Crystal	Symmetry	measured	Method	Result
Ni5SiB2	I4/mcm	-	r2SCAN, from the optical spectrum	plasma energy of the free electrons 3.86 eV
LiTlMg2Te3	P3m1	-	r2SCAN+rVV10	volume 31 Å³/atom
K2LuZn3Si3	P3m1	-	a learned potential, which relaxed it where DFT didn't	volume, as a learned potential alone relaxes it 23.72 Å³ per atom; formation energy, as a learned potential alone relaxes it -0.149 eV per atom; energy above rivals, as a learned potential alone relaxes it 91 meV per atom
SrPt3Al2	P6/mmm	volume = 18.02 Å³/atom (293 K, diffraction)	PBEsol	volume 18 Å³/atom
YCo2B2	I4/mmm	-	r²SCAN	net magnetic moment 0.0 μB/atom
BaAu2H	Imm2	-	r²SCAN	density 9.97 g/cm³; energy above competing phases -12 meV/atom; cohesive energy 3.43 eV/atom; states at Fermi level 0.20 per eV per atom
IrNbO2Cl4	Cm	-	r2SCAN+rVV10	formation energy -1.5 eV/atom
Sr3Ag2Te2	R-3m	-	PBE	volume 34 Å³/atom
Cs4Pd7H4	P-3m1	-	r²SCAN	volume 21 Å³/atom
Ba2GaSbS5	Pnma	-	HSE06	calculated band gap 3.1 eV
Pb2TeI2	P-3m1	-	vdW-DF3-opt2	formation energy -0.5 eV/atom
MgHfO3	R3c	-	LDA	calculated band gap 5.2 eV